DFT results

1. TiAg (P4/nmm), using the TiCu cell parameters: SevenNet-l3i5 (machine-learned potential) (remark: without LO-TO splitting) highest phonon wavenumber at q = 0 (without LO–TO splitting) 300 1/cm
2. SnSiC2 (R3m): DFT (PBE) (remark: without LO-TO splitting) highest phonon wavenumber at q = 0 (without LO–TO splitting) 863 1/cm
3. TiGe3C4 (P3m1): PET-OMat-S (machine-learned potential) (remark: without LO-TO splitting) highest phonon wavenumber at q = 0 (without LO–TO splitting) 729 1/cm
4. tetragonal perovskite barium titanium oxide, pressure: 7.5 GPa: rigid-ion Morse (force field) (remark: doubtful; without LO-TO splitting) highest phonon wavenumber at q = 0 (without LO–TO splitting) 680 1/cm [experimental value: BaTiO3 (P4mm) at ambient pressure: highest zone-centre phonon = 515 cm⁻¹ (single crystal, Raman)]